First-principles data

Compound, Symmetry, System, Theory, Remark, Result, lab value
Hf2Ge, I4/mcm, +1% uniaxial strain along [001], r2SCAN, -, avg. transverse strain εT -0.208 %, -
C6H10ClNO2, P-1, -, HSE06+D3, -, computed smallest direct gap 6.857 eV, -
alpha-NaHg, -, -, PET-OMAD-S (machine-learned potential), -, ΔHf -0.25 eV per atom, "formation enthalpy = -46.02 kJ/mol (291 K, thermochemical data quoted from Bichowsky and Rossini)"
MnHfF6, R-3, -, vdW-DF-cx, doubtful, me* 2.20 mₑ, -
Nb6AgPd3, Amm2, -, r2SCAN+SOC, -, ΔHf -0.17 eV per atom, -
Ca2AlNbO6, Fm-3m, on the lattice of Sr2AlNbO6, BEEF-vdW, -, "νH 0.238; longitudinal sound speed in the polycrystalline material 8.001 km s⁻¹; speed of sound (shear waves, polycrystal) 4.689 km s⁻¹; Debye characteristic temperature from elastic data 672.8 K", -
TaVGe, Imma, -2.4% uniaxial strain along [100], LDA, -, density of states within about 0.2 eV of the Fermi energy 0.732 states/eV per atom, -
ScGaF6, R-3, -, SevenNet-l3i5 (machine-learned potential), -, K0 22 GPa, -